tetragonal Heusler Rh2FeSn: theory against experiment

### Lattice constant a
| source | value | notes |
|---|---|---|
| PBE0 | 4.155 Å | calculated |
| vdW-DF3-opt2 | 4.111 Å | calculated |
| DFT-LDA | 4.032 Å | calculated |
| HSEsol | 4.114 Å | calculated |
| r2SCAN meta-GGA | 4.134 Å | calculated |
| DFT (PBE) | 4.148 Å | calculated |
| RPBE | 4.187 Å | calculated |
| DFT (PBEsol) | 4.081 Å | calculated |
| vdW-DF2 | 4.272 Å | calculated |
| r²SCAN0 | 4.145 Å | calculated |
| revPBE+D3 | 4.085 Å | calculated |
| rev-vdW-DF2 | 4.116 Å | calculated |
| HSE06 hybrid DFT | 4.153 Å | calculated |
| B3LYP | 4.213 Å | calculated |
| measured | 4.15 Å | - |

### Net moment
| source | value | notes |
|---|---|---|
| AM05 | 0.943 μB/atom | calculated |
| vdW-DF3-opt2 | 0.96 μB/atom | calculated |
| optB86b-vdW | 0.965 μB/atom | calculated |
| r²SCAN+rVV10 | 1.03 μB/atom | calculated |
| PBE+D3 | 0.965 μB/atom | calculated |
| DFT (PBEsol) | 0.95 μB/atom | calculated |
| r2SCAN meta-GGA | 1.032 μB/atom | calculated |
| HSE06 hybrid DFT | 1.067 μB/atom | calculated |
| PBE0 | 1.06 μB/atom | calculated |
| HSE06+D3 | 1.067 μB/atom | calculated |
| rev-vdW-DF2 | 0.963 μB/atom | calculated |
| DFT-LDA | 0.902 μB/atom | calculated |
| rVV10 | 0.978 μB/atom | calculated |
| DFT (PBE) | 0.98 μB/atom | calculated |
| measured | 0.925 μB | saturation moment per atom, tetragonally distorted Heusler, 4.2 K |

### Lattice constant c
| source | value | notes |
|---|---|---|
| DFT (PBEsol) | 7.013 Å | calculated |
| r2SCAN meta-GGA | 6.991 Å | calculated |
| rVV10 | 7.143 Å | calculated |
| DFT-LDA | 6.98 Å | calculated |
| r²SCAN+rVV10 | 6.974 Å | calculated |
| HSE06+D3 | 6.832 Å | calculated |
| rev-vdW-DF2 | 7.056 Å | calculated |
| BEEF-vdW | 7.1 Å | calculated |
| HSE06 hybrid DFT | 6.914 Å | calculated |
| PBE0 | 6.904 Å | calculated |
| DFT (PBE) | 7.085 Å | calculated |
| LAK | 7.086 Å | calculated |
| vdW-DF3-opt2 | 7.051 Å | calculated |
| optB88-vdW | 7.086 Å | calculated |
| measured | 6.91 Å | - |
| measured | 6.912 Å | tetragonally distorted Heusler, 293 K |